{"compound": "VCrCSi", "space_group": "R3m", "method": "DFT-PBEsol", "mean atomic volume [Å³ per atom]": 11}
{"compound": "L10 NiFe", "space_group": "P4/mmm", "system": "+1.5% uniaxial strain along [100]", "experimental value": "unstrained NiFe (P4/mmm): volume 11.49 Å³/atom (diffraction)", "method": "DFT (LDA)", "mean atomic volume [Å³ per atom]": 10}
{"compound": "K₂ZnH₂Br₂", "space_group": "P4/mmm", "method": "r2SCAN+D3(BJ)", "mean atomic volume [Å³ per atom]": 23}
{"compound": "Si₇C₃", "space_group": "Imm2", "system": "pressure: 4 GPa", "method": "GFN1-xTB (tight binding)", "mean atomic volume [Å³ per atom]": 15}
{"compound": "MoSSe", "space_group": "P-3m1", "system": "+4.5% uniaxial strain along [0001]", "method": "PET-OMAD-S+D3(BJ) (machine-learned potential)", "mean atomic volume [Å³ per atom]": 18}
{"compound": "cubic perovskite RbGeBr₃", "experimental value": "RbGeBr3 (Pna21): volume 34.80 Å³/atom (diffraction)", "method": "DFT-PBEsol", "mean atomic volume [Å³ per atom]": 32}
{"compound": "L12 ZrAl₃", "experimental value": "ZrAl3 (I4/mmm): volume 17.34 Å³/atom (diffraction)", "method": "MACE-MPA-0 (machine-learned potential)", "mean atomic volume [Å³ per atom]": 17}
{"compound": "RbLiMgF₄", "space_group": "P4/mmm", "method": "DFT (LDA)", "mean atomic volume [Å³ per atom]": 14}
{"compound": "In₃PSb₂", "space_group": "I4̄m2", "system": "biaxial ε_∥ = +1%, (001) plane", "method": "PBE+D3(BJ)", "mean atomic volume [Å³ per atom]": 32}
{"compound": "RhPtCo₃Al₁₀", "space_group": "Pm", "system": "biaxial ε_∥ = +0.75%, (001) plane", "method": "PET-OMAD-S (machine-learned potential)", "mean atomic volume [Å³ per atom]": 16}
{"compound": "Ti₂NbVN₄", "space_group": "R3m", "system": "biaxial ε_∥ = -1.5%, (101̄0) plane", "method": "MACE-MPA-0 (machine-learned potential)", "mean atomic volume [Å³ per atom]": 10}
{"compound": "Na3YV2O8", "space_group": "P-3m1", "method": "PBE+U", "mean atomic volume [Å³ per atom]": 15}